DFT results

SrNiO₂ (No. 63) | r²SCAN+U | net moment 0.00 μB per atom
Li₂BaI₄ (No. 122) | HSE06 hybrid DFT | computed band gap 4.80 eV
KBaAg₂Te₄ (No. 107), (001)-oriented surface | r²SCAN+rVV10 | surface energy 0.40 J/m²
YZr₂N₂ (No. 71) | r2SCAN meta-GGA | net moment 0.00 μB per atom
gallium vanadate (No. 63), temperature: 300 | r²SCAN+U | lattice thermal conductivity in its best direction at 300 K by the Boltzmann equation in r2SCAN+U 15.16 W/(m K) | mean lattice thermal conductivity with one isotope of each element at 300 K by the Boltzmann equation in r2SCAN+U 12.73 W/(m K) | share of the heat-carrying phonons' scattering that is by four-phonon collisions at 300 K by the Boltzmann equation in r2SCAN+U 3.7 % | free path beyond which half of the heat is carried at 300 K by the Boltzmann equation in r2SCAN+U 54.3 nm | lattice thermal conductivity along a at 300 K by the Boltzmann equation in r2SCAN+U 15.16 W/(m K) | lattice thermal conductivity along b at 300 K by the Boltzmann equation in r2SCAN+U 11.80 W/(m K)
Cs₂ZrCl₄F₂ (No. 12) | rev-vdW-DF2 | energy of formation -2.64 eV per atom
Sc₂Zr₃C₄ (No. 12) | r2SCAN meta-GGA | density 5.21 g/cm³ | energy above competing phases 16 meV/atom | cohesive energy 7.02 eV/atom | states at Fermi level 0.27 per eV per atom
CaPb3 (Pm-3m) | r2SCAN meta-GGA | bulk modulus 42 GPa
Mg2Zr5O12 (P-1), (111) surface | r²SCAN+rVV10 | ionization potential 6.86 eV
Sr2MnMoO6 (P21/c) | r²SCAN+U | free path beyond which half of the heat is carried at 300 K by the Boltzmann equation in r2SCAN+U 20.8 nm | share of the heat-carrying phonons' scattering that is by four-phonon collisions at 300 K by the Boltzmann equation in r2SCAN+U 11.9 %
CuGa₂Te₄ (No. 121) | r²SCAN+rVV10 | width of the hyperbolic range of photon energy 0.24 eV | chroma C* 8 | lightness L* 59 | redness a* -4 | yellowness b* -7 | least plasma energy over polarisations 2.34 eV
cubic antiperovskite trisodium oxybromide | r2SCAN meta-GGA | volume 18.7 Å³ per atom
triclinic copper(II) tungstate (No. 2) | r2SCAN meta-GGA | shear modulus 57 GPa | Young's modulus 148 GPa
PrIr3B2 (P6/mmm) | r2SCAN meta-GGA | energy of formation -0.69 eV per atom
Ag2SbTe3 (Immm) | r²SCAN+rVV10 | net moment 0.00 μB per atom
Ag₂HgGeSe₂S₂ (No. 5) | r²SCAN+rVV10 | shear modulus 13 GPa | Young's modulus 35 GPa
PbRhTe (No. 14), (001)-oriented surface | r2SCAN meta-GGA | work function 4.56 eV
YSb₃Te₆ (No. 160) | r²SCAN+D4 | computed Kane energy of the transition across the least direct gap 0.58 eV
Ca7SnN6 (Ibam) | r2SCAN meta-GGA | net moment 0.00 μB per atom
manganese orthotitanate (No. 62) | r²SCAN+U | volume 12.4 Å³ per atom [measured: Mn2TiO4 (Fd-3m): volume = 11.67 Å³/atom (diffraction)]
ScV₃O₉ (No. 15) | Boltzmann equation in the hybrid HSE06 | mean width of the phonons, as a share of their frequency, in HSE06 at 300 K 15.4 %
Bi₂Ga₄O₉ (No. 18) | r2SCAN meta-GGA | energy of formation -1.84 eV per atom
AcPd2Si2 (C2/c) | anisotropic Eliashberg theory in PBEsol | superconducting temperature by anisotropic Eliashberg theory 0.9 K
CuMnO₂ (No. 12) | HSE06, on the structure from r²SCAN+U, of the electrons alone, at long wavelengths | birefringence 0.486 | refractive index 2.394